First-principles data

DD-RSH-CAM run on zinc blende ZnTe finished: theoretical band gap = 2.41 eV; vs measured: band gap 2.26 eV
vdW-DF2 run on GaAl2As3 [I-4m2], at 3 GPa finished: theoretical band gap = 0.85 eV
AM05 run on Ga5PAs3Sb [R3m], +2.25% uniaxial strain along [11-20] finished: theoretical band gap = 0.00 eV
r2SCAN meta-GGA run on Sc3AlN [Pm-3m] finished: theoretical band gap = 0.00 eV